Calculated properties

[revPBE+D3] rock-salt RbCl (Fm-3m) (remark: of the electrons alone, at long wavelengths): refractive index = 1.50, birefringence = 0.000; vs measured: refractive index 1.4936 (cubic, at 589 nm)
[MS2] ordered Mg0.75Cd0.25 (P6_3/mmc): energy of formation = -0.08 eV/atom; vs measured: formation enthalpy -22.6 kJ/mol for CdMg3 (298 K)
[MS2] CrB-type NiB: energy of formation = -0.17 eV/atom; vs measured: formation enthalpy -46 kJ/mol (quoted from thermochemical reference data)
[vdW-DF2] orthorhombic PdSe2 (Pbca): lattice constant a = 6.002 Å, lattice constant b = 6.147 Å, lattice constant c = 8.413 Å; vs measured: a = 5.77, b = 5.91, c = 7.73 Å (orthorhombic puckered pentagonal layered, single crystal, 300 K, Pbca setting, single-crystal X-ray diffraction, on the paper's own axes)
[BEEF-vdW] alpha-AlO(OH): isotropic shear modulus = 104 GPa, isotropic Young's modulus = 248 GPa, isotropic Poisson's ratio = 0.188, elastic constant C11 = 280 GPa, elastic constant C12 = 90.3 GPa, elastic constant C13 = 55.7 GPa; vs measured: shear modulus 117.2 GPa (by Brillouin spectroscopy, on a single crystal)
[r²SCAN+rVV10] tetragonal BiOBr (remark: the highest of several in any direction): LO phonon at Γ = 526 cm⁻¹
[BEEF-vdW] Ba2YInSe5 (Cmc21): volume = 31.4 Å³/atom; vs measured: volume 29.37 Å³/atom (153 K, diffraction)
[HSE06 with spin-orbit coupling] AsSeI (P2_1/c), on the r2SCAN+rVV10 structure: computed least direct gap = 2.05 eV
[revPBE] A15 Cr3Si: net moment = 0.00 μB/atom
[optB88-vdW] α-Ag3VO4: lattice constant a = 10.151 Å, lattice constant b = 5.044 Å, lattice constant c = 10.193 Å, cell angle β = 115.60 degrees; vs measured: a = 10.176, b = 4.978, c = 10.214 Å (single crystal, 100 K, single-crystal X-ray diffraction, on the paper's own axes)
[DFT-HSE06] bcc Mo: volume = 15.4 Å³/atom; vs measured: volume 15.58 Å³/atom (diffraction)
[DFT-PBE] Tl3TaS4 (I-43m): volume = 30.2 Å³/atom; vs measured: volume 28.20 Å³/atom (diffraction)
[HSEsol] LaIn3 (Pm-3m): energy of formation = -0.61 eV/atom; vs measured: formation enthalpy -49.94 kcal/mol, or -0.5414 eV/atom (AuCu3 type, 298 K, DTA)
[DFT-HSE06] Lu5Ge3 (P63/mcm): lattice constant a = 8.296 Å, lattice constant c = 6.234 Å; vs measured: a = 8.24, c = 6.17 Å (hexagonal)
[optB88-vdW] Hf3Si2 (P4/mbm): volume = 18.1 Å³/atom
[vdW-DF3-opt2] MnNi (P4/mmm): energy of formation = -0.16 eV/atom
[PBE+D3] orthorhombic GeS2 (Fdd2): volume = 25.2 Å³/atom; vs measured: volume 24.82 Å³/atom (diffraction)
[r²SCAN-L] HfMo2 (Fd-3m): net moment = 0.00 μB/atom
[vdW-DF2] Ba6Al4(B6O13)(B6O14)(BO3)2 (P-1): lattice constant a = 7.155 Å, lattice constant b = 14.158 Å, lattice constant c = 15.018 Å, cell angle α = 86.70 degrees, cell angle β = 88.88 degrees, cell angle γ = 83.57 degrees
[r²SCAN+rVV10] fayalite (Fe2SiO4): elastic constant C33 = 272 GPa, elastic constant C44 = 44.1 GPa, elastic constant C66 = 32.9 GPa
[r²SCAN0] Ba2TiGe2O8 (Cmm2): volume = 15.6 Å³/atom; vs measured: volume 15.61 Å³/atom (diffraction)
[vdW-DF3-opt2] chalcopyrite-type ZnSiP2: isotropic shear modulus = 54.4 GPa, isotropic Young's modulus = 135 GPa, isotropic Poisson's ratio = 0.244, elastic constant C11 = 139 GPa, elastic constant C12 = 60.5 GPa, elastic constant C13 = 64.9 GPa
[vdW-DF3-opt2] Y5Pb3 (P63/mcm): net moment = 0.00 μB/atom
[DFT-PBE] sulvanite Cu3VS4 (P-43m) (remark: without LO-TO splitting): top optical phonon = 436 cm-1
[DFT-PBE] monoclinic SrCrO4: volume = 14.9 Å³/atom; vs measured: volume 14.26 Å³/atom (diffraction)
[PBE0] marcasite-type OsSb2: computed band gap = 1.47 eV; vs measured: band gap 0.2 eV
[G0W0@HSE06] orthorhombic ZnSb (Pbca), on the r2SCAN structure: computed band gap = 0.65 eV; vs measured: band gap 0.56 eV (orthorhombic, 0 K)
[revPBE] antiferroelectric KCN: bulk modulus = 12 GPa; vs measured: KCN (cubic, Fm-3m): bulk modulus 14.3 GPa (single crystal, 298 K, derived from single-crystal elastic constants)
[LAK] LiNbO3-type LiTaO3: volume = 10.7 Å³/atom; vs measured: volume 10.56 Å³/atom (diffraction)
[PBE0] wurtzite GaN (P6_3mc) (remark: the highest of several in any direction): LO phonon at Γ = 755 cm⁻¹; vs measured: zone-centre LO phonon 91.2 meV (wurtzite, 300 K)
[vdW-DF2] K3B6O10Cl (R3m): volume = 13.5 Å³/atom; vs measured: volume 12.99 Å³/atom (296 K, diffraction)
[r²SCAN+rVV10] double perovskite La2MgTiO6: static permittivity = 30.7; vs measured: static permittivity 29 (ceramic, microwave frequency)